In experiments on ZrCr2 (Fd-3m), the volume is 15.65 Å³/atom (diffraction). C15 ZrCr2 [Fd-3m] was studied in GGA-PBEsol, where its atomic volume equals 14.6 Å3/atom.
Within LDA, Sr<sub>2</sub>Au<sub>2</sub>InAg [#1] is found to have an average DOS within approximately ±0.4 eV of the Fermi level of 0.526 states/eV per atom.
PdNiAgSn [#119] (in the PdNiCuSn lattice) was studied in mBEEF, where its calculated E<sub>g</sub> equals 0.00 eV.
Within rev-vdW-DF2+U, CeSH [P63/mmc] is found to have an average DOS within approximately ±0.2 eV of the Fermi level of 2.000 states/eV per atom, a spin polarization near E<sub>F</sub> of 90.69 % and a maximum site-projected spin moment of 0.866 Bohr magnetons.
RaCu<sub>2</sub>Cl<sub>6</sub> [#71] was studied in GGA-PBEsol, where its E<sub>form</sub> equals -1.16 eV per atom.
V2S [P4/nmm] was studied in r²SCAN+rVV10, where its calculated E<sub>g</sub> equals 0.00 eV.
Ga<sub>2</sub>GeTe [#122] was studied in r²SCAN+D3(BJ), where its atomic volume equals 26.1 Å3/atom.
CsBiS<sub>2</sub> [#166] was studied in MACE-MPA-0 (machine-learned potential), where its atomic volume equals 31.7 Å3/atom.
Within r²SCAN+SOC, MoRu<sub>2</sub>IrAl<sub>2</sub> [#107] is found to have an E<sub>form</sub> of -0.62 eV per atom.
Within HSE06+D3(BJ), HfSn<sub>2</sub>S<sub>6</sub> [#164] is found to have an atomic volume of 21.6 Å3/atom.
Within GGA-PBEsol, MgCd5S4TeSe [Cm] is found to have a Hill shear modulus of 15.74 GPa, a Young's modulus (Voigt–Reuss–Hill average) of 43.05 GPa, a highest Gamma-point phonon wavenumber of the calculated cell of 324.6 cm⁻¹, a mixing energy relative to MgCd<sub>5</sub>S<sub>4</sub>Te<sub>2</sub> and MgCd<sub>5</sub>S<sub>4</sub>Se<sub>2</sub> in the Cm structure of 4.200 meV atom⁻¹, a Poisson's ratio (Voigt–Reuss–Hill average) of 0.367 and a polycrystalline longitudinal elastic wave velocity v<sub>l</sub> of 3.941 km/s.
Within GGA-PBEsol, HgGeSe [#156] is found to have an E<sub>form</sub> of -0.10 eV per atom.
Ti<sub>3</sub>MoSi<sub>2</sub> [#123] was studied in LDA, where its average DOS within approximately ±0.2 eV of the Fermi level equals 0.728 states/eV per atom.
Cd<sub>6</sub>Te<sub>5</sub>Se [#8] was studied in HSE, where its Se–neighbour distance averaged over the 4 closest atoms equals 2.708 Å and its Te–neighbour distance averaged over the 4 closest atoms equals 2.834 Å.
ordered Hf<sub>0.5</sub>Zr<sub>1.5</sub>In [#164] was studied in r²SCAN, where its average DOS within approximately ±0.4 eV of the Fermi level equals 0.956 states/eV per atom, its highest Gamma-point phonon wavenumber of the calculated cell equals 209.1 cm⁻¹ and its mixing energy relative to Zr<sub>2</sub>In and Hf<sub>2</sub>In in the P63/mmc structure equals 1.458 meV atom⁻¹.
Zn2TiPbO6 [R3] was studied in SevenNet-l3i5+D3(BJ) (machine-learned potential) (remark: without LO-TO splitting), where its highest-frequency Γ mode without LO–TO splitting equals 657 cm⁻¹.
Within GGA-PBEsol, rutile MoO2 [P42/mnm] (+1.2% shear strain between [110] and [001]) is found to have a calculated E<sub>g</sub> of 0.00 eV.
Within GGA-PBEsol, Ba2AgAuSb2 [Pc] (+0.5% uniaxial strain along [100]) is found to have an atomic volume of 30.5 Å3/atom.
Experiment gives GaPO4 (alpha-quartz type, P3121) a static permittivity of 6.1 (single crystal, in the basal plane, 298 K, unclamped, at 1 kHz). ideal beta-cristobalite GaPO<sub>4</sub> was studied in r²SCAN, where its static relative permittivity equals 3.9.
Within PET-MAD-S 1.6 (machine-learned potential), Y2AuCu [Amm2] is found to have a frequency of the lowest Γ-point optical mode (negative values denote imaginary frequencies) of 95.24 cm⁻¹.
Within r²SCAN, TiHfAu [P-3m1] (on the lattice of TiNbAu) is found to have a mean nearest-neighbour (NN) spacing of 2.740 Å and an average distance from the Hf site to its 14 nearest neighbors of 2.983 Å.
TaNbW2 [Fm-3m] was studied in GGA-PBEsol (remark: without LO-TO splitting), where its highest-frequency Γ mode without LO–TO splitting equals 236 cm⁻¹.
Within HSEsol, Rb<sub>2</sub>HfCl<sub>2</sub>I<sub>4</sub> [#12] (uniaxial strain ε = +1% along [100]) is found to have a calculated E<sub>g</sub> of 3.25 eV.
Cs<sub>3</sub>Rb<sub>3</sub>Cl<sub>2</sub>Br<sub>4</sub> [#5] was studied in MACE-MPA-0 (machine-learned potential), where its E<sub>form</sub> equals -1.95 eV per atom.
211 MAX phase Ta<sub>2</sub>AlC ((10-10) biaxial strain, ε = -2.4%) was studied in PET-OMAD-S (machine-learned potential), where its atomic volume equals 13.7 Å3/atom.
HfCuSi<sub>2</sub> [#129] ((001) biaxial strain, ε = +1.2%) was studied in MGGAC, where its average DOS within approximately ±0.2 eV of the Fermi level equals 0.392 states/eV per atom.
Al<sub>3</sub>N<sub>2</sub>P [#44] ((001) biaxial strain, ε = -1.6%) was studied in r²SCAN, where its frequency of the lowest Γ-point optical mode (negative values denote imaginary frequencies) equals 190.8 cm⁻¹.
In3NAs2 [P3m1] was studied in LDA, where its atomic volume equals 23.1 Å3/atom.
Within r²SCAN+SOC, Mg<sub>6</sub>Pd<sub>2</sub>Al [#164] is found to have an average DOS within approximately ±0.2 eV of the Fermi level of 0.257 states/eV per atom.
Within GGA-PBEsol, AlB<sub>2</sub> [#191] is found to have a ρ(300 K) of 3.6 μΩ cm.
Within GGA-PBEsol, Ru2FePd5 [I4/mmm] (remark: not the ground state) is found to have an atomic volume of 13.9 Å3/atom.
VTi<sub>2</sub>SiC<sub>4</sub> [#156] was studied in OFR2, where its atomic volume equals 11.9 Å3/atom.